Simulation summary

According to PBEsol, As4 Cd1 Ge1 P2 [P-6m2] has a DOS within ~0.2 eV of EF of 0.421 states/eV per atom.
According to HSE06@PBE, an isolated sheet of Sb2Te3 (antimony(III) telluride) (-1% in-plane biaxial strain) has an IP of 4.7 eV.
According to PBE, Cl4 Mn1 Ni1 [Cmmm] (+0.75% shear deformation between [001] and [010]) (remark: doubtful: the gap is so narrow that the bands may be crossed or inverted) has a theoretical electronic band gap of 0.1 eV.
At the r²SCAN level, D022 tantalum trialuminide shows a volume per atom of 16 Å^3/atom. In the lab, it shows a volume of 15.75 Å³/atom (293 K, diffraction).